| Crystal | Space group | lab value | Method | Result |
|---|---|---|---|---|
| Sb(BF4)F4 | Cmcm, #63 | - | the RPA on formation and cohesion (on r2SCAN's orbitals) | cohesive energy in the random-phase approximation 3.89 eV per atom; random-phase-approximation (RPA) formation energy -2.48 eV per atom |
| cubic magnesium germanide | - | formation enthalpy = -120 kJ/mol (most negative of the published measurements) | the RPA on formation and cohesion (on r2SCAN's orbitals) | cohesive energy in the random-phase approximation 2.58 eV per atom; random-phase-approximation (RPA) formation energy -0.38 eV per atom |
| Zr4PtSi4 | Amm2, #38 | - | the RPA on formation and cohesion (on r2SCAN's orbitals) | cohesive energy in the random-phase approximation 6.24 eV per atom |
| strontium arsenate | R-3m, #166 | - | the RPA on formation and cohesion (on r2SCAN's orbitals) | cohesive energy in the random-phase approximation 4.91 eV per atom |
| indium bismuthide | P4/nmm, #129 | - | the RPA on formation and cohesion (on r2SCAN's orbitals) | cohesive energy in the random-phase approximation 2.49 eV per atom; random-phase-approximation (RPA) formation energy 0.01 eV per atom |
| TiAs | P63/mmc | - | the RPA on formation and cohesion (on r2SCAN's orbitals) | cohesive energy in the random-phase approximation 4.66 eV per atom |
| FeB-type YPt | Pnma, #62 | formation enthalpy = -208 kJ/mol, or -1.078 eV/atom (powder, direct synthesis calorimetry at 1473 K) | the RPA on formation and cohesion (on r2SCAN's orbitals) | cohesive energy in the random-phase approximation 6.25 eV per atom; random-phase-approximation (RPA) formation energy -1.32 eV per atom |
| Sr3Ge2O7 | I4/mmm | - | the RPA on formation and cohesion (on r2SCAN's orbitals) | cohesive energy in the random-phase approximation 5.09 eV per atom; random-phase-approximation (RPA) formation energy -2.63 eV per atom |
| YZrNi2Si2 | P2_1/m, #11 | - | the RPA on formation and cohesion (on r2SCAN's orbitals) | cohesive energy in the random-phase approximation 5.43 eV per atom |
| Ti4GaB6 | Cmmm, #65 | - | the RPA on formation and cohesion (on r2SCAN's orbitals) | cohesive energy in the random-phase approximation 5.86 eV per atom |
| YPdPt6Al4 | P-6m2 | - | the RPA on formation and cohesion (on r2SCAN's orbitals) | cohesive energy in the random-phase approximation 5.51 eV per atom; random-phase-approximation (RPA) formation energy -0.99 eV per atom |
| Zr3Nb2Sn2Si | Fmm2, #42 | - | the RPA on formation and cohesion (on r2SCAN's orbitals) | cohesive energy in the random-phase approximation 5.97 eV per atom |
| SnTeS4 | P2/m | - | the RPA on formation and cohesion (on r2SCAN's orbitals) | cohesive energy in the random-phase approximation 2.92 eV per atom |
| InAlSi2S6 | I4/mcm, #140 | - | the RPA on formation and cohesion (on r2SCAN's orbitals) | cohesive energy in the random-phase approximation 3.98 eV per atom |
| Mn3AlN | Pm-3m, #221 | - | the RPA on formation and cohesion (on r2SCAN's orbitals) | cohesive energy in the random-phase approximation 3.40 eV per atom |
| C3HBN | P-3m1 | - | the RPA on formation and cohesion (on r2SCAN's orbitals) | cohesive energy in the random-phase approximation 6.14 eV per atom; random-phase-approximation (RPA) formation energy -0.47 eV per atom |
| boron subarsenide | Pmna, #53 | - | the RPA on formation and cohesion (on r2SCAN's orbitals) | cohesive energy in the random-phase approximation 5.24 eV per atom |
| NASICON lithium titanium phosphate | - | - | the RPA on formation and cohesion (on r2SCAN's orbitals) | cohesive energy in the random-phase approximation 5.47 eV per atom |
| half-Heusler TiIrSb | F-43m, #216 | - | the RPA on formation and cohesion (on r2SCAN's orbitals) | cohesive energy in the random-phase approximation 5.71 eV per atom |
| YNiSn | Pnma | - | the RPA on formation and cohesion (on r2SCAN's orbitals) | cohesive energy in the random-phase approximation 4.73 eV per atom |
| NiIn2 | Fm-3m, #225 | - | the RPA on formation and cohesion (on r2SCAN's orbitals) | cohesive energy in the random-phase approximation 3.22 eV per atom |
| B8 beryllium selenide | - | BeSe (F-43m): cohesive energy = 725 kJ/mol, or 3.76 eV per atom (heats of formation) | the RPA on formation and cohesion (on r2SCAN's orbitals) | cohesive energy in the random-phase approximation 3.26 eV per atom; random-phase-approximation (RPA) formation energy -0.48 eV per atom |
| Al2SiSe | I-42d, #122 | - | the RPA on formation and cohesion (on r2SCAN's orbitals) | cohesive energy in the random-phase approximation 3.77 eV per atom; random-phase-approximation (RPA) formation energy -0.45 eV per atom |
| NbGe | P2_13, #198 | - | the RPA on formation and cohesion (on r2SCAN's orbitals) | cohesive energy in the random-phase approximation 5.83 eV per atom; random-phase-approximation (RPA) formation energy -0.42 eV per atom |